With GGA-PBEsol, we obtain for hexagonal UV2 [P6/mmm, No. 191] a volume per atom of 16 A^3/atom.

Calculations on hexagonal SnC [P63mc, No. 186] with GGA-PBEsol yield an electron band mass of 0.09 m0.

Calculations on chalcopyrite AgGaTe2 (+1.5% biaxial strain in the (001) plane) with HSE yield an electron band mass of 0.10 m0.

With r²SCAN+SOC, we obtain for tetragonal MoRh6Ga [P4/mmm, No. 123] (+2.4% uniaxial strain along [100]) a density of states N(E) averaged over approximately E_F ± 0.2 eV of 0.633 states/eV per atom.

With r²SCAN, we obtain for orthorhombic InGa4AlAs6 [Pmm2, No. 25] an absorption edge at α = 10 μm⁻¹ of 2.182 eV, a reflectance at 589 nm of 35.79 %, an index of refraction n for 589 nm light of 3.936, a k at 589 nm of 0.396, an index of refraction n for 193 nm light of 1.442 and a k at 193 nm of 2.772.

With r²SCAN, we obtain for monoclinic MnPdNi [C2/m, No. 12] (at 2.5 GPa) a longest Mn bond length in the first coordination shell of 2.807 Å and a volume change of -1.559 %.

With DD-r²SCANH, we obtain for triclinic C17H10N5O8Se4 [P-1, No. 2] (on the lattice of C17H10N5O8S4) (remark: doubtful: the k-mesh, or the interpolation on it, may be too coarse) a calculated minimum vertical band gap of 1.573 eV.

Calculations on orthorhombic AuAg2 [Immm, No. 71] with GGA-PBEsol yield a formation energy from the elements of -0.1 eV per atom.

Calculations on tetragonal Nb5Se4 [I4/m, No. 87] (+1% biaxial strain in the (110) plane) with HSE yield a density of states N(E) averaged over approximately E_F ± 0.2 eV of 0.400 states/eV per atom.

Calculations on trigonal Cd3Zn3S2Se4 [P3m1, No. 156] with HSE yield a calculated minimum vertical band gap of 1.799 eV and a reciprocal of the direction-averaged inverse hole effective mass of 0.395 m0.

With HSE12s, we obtain for tetragonal MgAg2ZrSe4 [I-4, No. 82] a θ_D^el of 166.9 K.

Calculations on hexagonal AsCl5 [P63/mmc, No. 194] with DFT-LDA yield an electron band mass of 0.30 m0.

Calculations on MgHg3S4 [R3m] (+0.8% biaxial strain in the (0001) plane) with HSE yield an a of 4.186 Å, a unit-cell parameter c of 40.22 Å, a crystallographic density D_x of 6.157 g/cc, a mean nearest-neighbor separation of 2.530 Å, a shortest center-to-vertex distance in the Mg coordination polyhedron of 2.453 Å and a longest Mg bond length in the first coordination shell of 2.505 Å.

Measurements on unstrained MnPd (Pm-3m) find a volume of 15.63 Å³/atom (diffraction). With HSE, we obtain for B2 MnPd [Pm-3m] (-1% biaxial strain in the (111) plane) (remark: not the ground state) a volume per atom of 15 A^3/atom.

Calculations on Ba2IrCuAl4 [Amm2] with r²SCAN yield a formation energy from the elements of -0.5 eV per atom.

Calculations on Ta3Cu5 [P4/mmm] with r²SCAN yield a volume per atom of 14 A^3/atom.

With rVV10, we obtain for C2H6Hg [P21/c] an electron band mass of 0.80 m0.

With PET-OMat-S (machine-learned potential), we obtain for Mn8Ge [I4/mmm] a lowest zone-centre optic mode frequency (negative when imaginary) of -68.77 cm⁻¹.

Calculations on Mg3HfIr8 [P3m1] with MACE-MPA-0 (machine-learned potential) yield a volume per atom of 16 A^3/atom.

Calculations on Cd2Ga2Sn3 [P-1] with BEEF-vdW yield a calculated energy gap of 0.0 eV.

Calculations on triclinic C8H8OSe2 [P-1, No. 2] (at 2 GPa) with HSE06+D3 yield a longest C bond length in the first coordination shell of 1.501 Å and a volume change of -11.77 %.

With r²SCAN, we obtain for hexagonal CuNi4In [P-6m2, No. 187] a density of states N(E) averaged over approximately E_F ± 0.2 eV of 0.779 states/eV per atom.

With rMS-RPBEl, we obtain for cubic Ir7Ga [Fm-3m, No. 225] a volume per atom of 14 A^3/atom.

With SevenNet-0 (machine-learned potential), we obtain for cubic Ta7Ni [Pm-3, No. 200] a formation energy from the elements of 0.0 eV per atom.